ε-zirconium(II) hydride by PET-OMAD-S (machine-learned potential) -> volume 9 Å³ per atom [measured: volume 9.25 Å³/atom (diffraction)]
Pb2ZrTiO6 (lead zirconate titanate 50/50) (Pmm2) by PBE -> volume 14 Å³ per atom
Ge3Si3N8 (Cc) by PET-MAD-S 1.6 (machine-learned potential) -> volume 11 Å³ per atom
Pd2MnBa (P4/mmm) by PBE -> volume 21 Å³ per atom